Computed values

SnAs (space group C2/m) was studied in PBEsol+D3(BJ) (remark: doubtful: it includes the strain energy of another functional's geometry), where its E_f equals 0.0 eV atom⁻¹.
Within DFT-PBEsol, CN2Zr3 (space group P-3m1) is found to have a resistivity ρ at 300 K of 14 μΩ cm.
ilmenite-type ZnTiO3 (space group R-3) (-1.2% biaxial strain in the (0001) plane) was studied in DFT (r2SCAN), where its unit-cell parameter a equals 5.010 angstrom, its lattice parameter c equals 14.02 angstrom, its density equals 5.272 g/cm^3, its mean nearest-neighbour distance equals 1.891 angstrom, its minimum distance from Zn to its nearest neighbors equals 2.009 angstrom and its longest Zn bond length in the first coordination shell equals 2.210 angstrom. As measured, unstrained ZnTiO3 (R-3) has a density of 5.16 g/cm³. As measured, unstrained ZnTiO3 (ecandrewsite (ilmenite type), R-3) has a = 5.077, c = 13.92 Å (powder).
Within DFT (r2SCAN), CoCuGa2Ir2Ti2 (space group P-4m2) is found to have a min. optical phonon freq. at Γ (imag. as negative) of 86.12 cm-1.
Within CHGNet 0.3.0 (machine-learned potential), CuInSSe (space group I212121) (-0.75% axial strain in the [001] direction) (remark: without LO-TO splitting) is found to have a maximum zone-center phonon frequency (no LO-TO splitting) of 226 cm-1.
Co2NbSi2 (space group I4/mmm) (+1.6% biaxial strain in the (100) plane) was studied in DFT-PBEsol, where its density of states N(E) averaged over approximately E_F ± 0.2 eV equals 0.508 states/eV per atom, its energy relative to the unstrained structure equals 7.457 meV atom⁻¹ and its half-trace of the in-plane stress tensor (compression negative) equals 5.821 GPa.
zirconium dioxide (ZrO2) (space group Pca21) ((010) biaxial strain, ε = -1%) was studied in hybrid DFT (HSE06), where its calculated minimum direct band gap equals 5.689 eV. Experiment gives unstrained ZrO2 (monoclinic, P21/c) a smallest direct gap of 5.3 eV (electron energy loss spectroscopy).
Al3Ga2RuSc3 (space group P-62m) was studied in N12, where its E_f equals -0.7 eV atom⁻¹.